compound; space group; functional; atomic volume [Å^3/atom]; observed
Li3YIn4; Fmm2; DFT (r2SCAN); 22.4; -
Ti2Pd3; Cmcm; DFT (PBEsol); 15.1; volume 15.33 Å³/atom (diffraction)
In6MoO12; R-3; DFT (r2SCAN); 12.3; -
Y6MnTe2; P-62m; DFT (r2SCAN); 27.9; -